{"formula": "orthorhombic Ga2TaAsO8", "sg": "Cmmm, orthorhombic", "case": "(010) biaxial strain, ε = -3.6%", "xc": "DSH+SOC", "calculated Eg [eV]": 4.89}
{"formula": "hexagonal Lu4SnN2S", "sg": "P-6m2, hexagonal", "case": "keeping the Sc4SnN2S lattice", "xc": "HSEsol", "D(E) averaged from about 0.2 eV below to about 0.2 eV above EF [states/eV per atom]": 0.205}
{"formula": "tetragonal Mg2Zr2Zn", "sg": "I4/mmm, tetragonal", "xc": "DFT (LDA)", "formation energy per atom [eV/atom]": -0.12}
{"formula": "rhombohedral magnesium germanium nitride", "sg": "R-3m, rhombohedral", "xc": "DFT-PBEsol", "lowest Γ-point phonon frequency excluding acoustic modes (imaginary reported as negative) [cm⁻¹]": 213.8, "mean clamped-ion dielectric constant": 6.227, "κl,avg (300 K) [W/m-K]": 18.48, "κ_lat ⊥ c at 300 K [W/m-K]": 20.26, "c-axis lattice thermal conductivity at 300 K [W/m-K]": 14.91, "lattice thermal conductivity (κxx + κyy + κzz)/3 at 300 K with one isotope per element [W/m-K]": 19.46}
{"formula": "orthorhombic KAg2", "sg": "Imma, orthorhombic", "case": "keeping the KIn2 lattice", "xc": "PET-OMAD-S (machine-learned potential)", "remark": "without LO-TO splitting", "top zone-centre optical mode [cm⁻¹]": 140}
{"formula": "rhombohedral Sr2AuN", "sg": "R3m, rhombohedral", "xc": "DFT (r2SCAN)", "direction-averaged hole mass mh (harmonic mean) [mₑ]": 2.956}
{"formula": "ScMg3AlO6", "sg": "R3m", "xc": "DFT (r2SCAN)", "direction-averaged hole mass mh (harmonic mean) [mₑ]": 1.321}
{"formula": "cubic Ce3FeN", "sg": "Pm-3m, cubic", "xc": "DFT (r2SCAN)", "remark": "not the ground state", "D(E) averaged from about 0.2 eV below to about 0.2 eV above EF [states/eV per atom]": 1.508, "degree of spin polarisation around EF [%]": -11.81, "max. atomic spin moment ms [Bohr magnetons]": 3.394}
{"formula": "rhombohedral CrRu2Sn", "sg": "R-3m, rhombohedral", "xc": "hybrid DFT (HSE06)", "max. atomic spin moment ms [Bohr magnetons]": 2.920}
{"formula": "monoclinic GeBiTe2Se", "sg": "C2, monoclinic", "case": "(001) biaxial strain, ε = +1%", "xc": "HSE06+D3(BJ)", "calculated smallest direct gap [eV]": 0.413, "E_strain [meV per atom]": 1.471, "mean in-plane stress (negative in compression) [GPa]": 0.782}
{"formula": "Al5PBi2Sb2", "sg": "R3m", "xc": "MACE-MPA-0 (machine-learned potential)", "cell volume per atom [Å³/atom]": 29.0}
{"formula": "monoclinic HfV4", "sg": "C2/m, monoclinic", "xc": "DFT (LDA)", "D(E) averaged from about 0.2 eV below to about 0.2 eV above EF [states/eV per atom]": 1.542}
{"formula": "In2Al5P3As4", "sg": "R3m", "case": "-4.5% uniaxial strain along [0001]", "xc": "DFT-PBEsol", "remark": "doubtful", "mean clamped-ion dielectric constant": 9.736, "long-wavelength index of refraction (isotropic average)": 3.120}
{"formula": "monoclinic ordered Al0.5In0.5As0.25Sb0.75", "sg": "C2, monoclinic", "xc": "hybrid DFT (HSE06)", "calculated Eg [eV]": 1.13}
{"formula": "orthorhombic calcium pyroniobate", "sg": "Cmc21, orthorhombic", "xc": "HISS", "calculated smallest direct gap [eV]": 5.531, "direction-averaged hole mass mh (harmonic mean) [mₑ]": 1.665}
{"formula": "monoclinic Y2BiSbSe6", "sg": "Pm, monoclinic", "case": "keeping the Y2BiSbS6 lattice", "xc": "DFT-PBEsol", "remark": "doubtful", "mean clamped-ion dielectric constant": 16.79, "long-wavelength index of refraction (isotropic average)": 4.098}
{"formula": "CaIn2B2O7", "sg": "R32", "case": "at 2 GPa", "xc": "HISS", "cell volume per atom [Å³/atom]": 15.4}
{"formula": "orthorhombic ordered Ga0.4Al0.6As", "sg": "Imm2, orthorhombic", "xc": "DFT-PBEsol", "G_Hill [GPa]": 40.80, "Hill-averaged Young's modulus [GPa]": 102.8, "VRH Poisson's ratio": 0.259, "Vickers hardness HV from an empirical formula [GPa]": 6.160, "polycrystalline longitudinal sound velocity [km/s]": 5.388}
{"formula": "rhombohedral Nb2TaMo4", "sg": "R3m, rhombohedral", "xc": "DFT (r2SCAN)", "D(E) averaged from about 0.2 eV below to about 0.2 eV above EF [states/eV per atom]": 0.492}
{"formula": "NbIr3", "sg": "Pm-3m", "xc": "MACE-MPA-0 (machine-learned potential)", "cell volume per atom [Å³/atom]": 15.2, "measured": "volume 14.75 Å³/atom (diffraction)"}
{"formula": "tetragonal Ga2AlNAs2", "sg": "I-4m2, tetragonal", "case": "under 2.5 GPa", "xc": "hybrid DFT (HSE06)", "calculated smallest direct gap [eV]": 0.774}
{"formula": "tetragonal VMo", "sg": "P4/nmm, tetragonal", "case": "periodic 4/4 multilayer", "xc": "HISS", "D(E) averaged from about 0.4 eV below to about 0.4 eV above EF [states/eV per atom]": 0.620}
{"formula": "chalcopyrite copper indium disulfide", "sg": "I-42d, tetragonal", "xc": "hybrid DFT (HSE06)", "lowest Γ-point phonon frequency excluding acoustic modes (imaginary reported as negative) [cm⁻¹]": 71.26}
{"formula": "monoclinic Ag5H3F2", "sg": "C2/m, monoclinic", "xc": "hybrid DFT (HSE06)", "calculated Eg [eV]": 0.00}